Simulation summary

According to DFT (r2SCAN), Y3AgAl5 (P-62m) has a computed band gap of 0.00 eV.

According to DFT (PBEsol), BeCdGeS4 (I-4, #82) has a Debye temperature Θ_D from the average sound velocity of 320.4 K.

According to DFT (LDA), CdAs2PbO6 (R3) (on the lattice of CdSb2PbO6) has a computed band gap of 0.90 eV.

At the PET-MAD-S 1.6 (machine-learned potential) level, B3NP2 (Imm2, #44) shows a G_H of 184.7 GPa, a Young's modulus (Voigt–Reuss–Hill average) of 424.8 GPa, an isotropic Poisson ratio (VRH) of 0.150, a Vickers hardness (empirical model) of 27.88 GPa, an aggregate compressional wave velocity V_P of 12.01 km/s and a v_t (polycrystal) of 7.703 km/s.

According to PET-OMAD-S (machine-learned potential), rutile SnO2 has a G_H of 47.96 GPa, a Young's modulus (Voigt–Reuss–Hill average) of 132.3 GPa, a largest normal-mode wavenumber at the simulation cell's Brillouin-zone center of 723.4 cm^-1, an isotropic Poisson ratio (VRH) of 0.379, an aggregate compressional wave velocity V_P of 5.996 km/s and a v_t (polycrystal) of 2.646 km/s. When it is measured, the shear modulus is 98 GPa (polycrystal, ultrasonic), the Young's modulus is 263 GPa (298 K), the Poisson's ratio is 0.29 (298 K), the longitudinal speed of sound is 7.046 km/s (single crystal, Voigt-Reuss-Hill average of ultrasonic elastic constants) and the transverse speed of sound is 3.4 km/s (cassiterite, mean value for mineral).

At the hybrid DFT (HSE06) level, SiGe (Pmma, #51) (remark: doubtful: it includes the strain energy of another functional's geometry) shows an E − E_ZB of -2.77 meV atom⁻¹.

According to hybrid DFT (HSE06), TiTaWCu (F-43m) has a bulk modulus B_0 of 196 GPa.

According to DFT (PBEsol), ZrTiC (P-62m, #189) has a D(E) averaged from about 0.2 eV below to about 0.2 eV above E_F of 0.691 states/eV per atom.

At the HSE06+BSE level, orthorhombic LaGaO3 (Pnma, #62) shows a BSE refractive index at 589 nm of 2.167.

At the rVV10 level, YLuGa2Te6 (Cm) (remark: doubtful: the gap is so narrow that the bands may be inverted) shows a hole effective mass (harmonic mean over directions) of 0.298 m_0.

At the DFT (PBEsol) level, Cu2ZnSnS2Te2 (Fmm2, #42) shows a Debye temperature Θ_D from the average sound velocity of 242.9 K.

According to evGW@r2SCAN, B20 RuGe (P213) (+1% uniaxial strain along [111]) (remark: doubtful) has a computed band gap of 0.30 eV. When unstrained RuGe (B20 cubic, P213) is measured, the band gap is 0.15 eV (ceramic, electrical resistivity).

At the PET-MAD-S 1.6 (machine-learned potential) level, TlCu3O2 (P2, #3) shows a lowest zone-centre optic mode frequency (negative when imaginary) of 23.96 cm^-1.

At the PET-OMat-S (machine-learned potential) level, rutile-type ZrO2 (under 6 GPa pressure) shows a mean atomic volume of 12.7 A^3/atom. When ZrO2 (P21/c) at ambient pressure is measured, the volume is 11.88 Å³/atom (diffraction).

According to HSE06+D3(BJ), CdSbO2F (P21/m, #11) ((100)-plane biaxial strain: -0.5%) (remark: without LO-TO splitting) has a highest phonon wavenumber at q = 0 (without LO–TO splitting) of 695 cm^-1.

At the Stillinger-Weber (force field) level, Cd3HgZn3S7 (R3m) shows a lowest zone-centre optic mode frequency (negative when imaginary) of 32.81 cm^-1.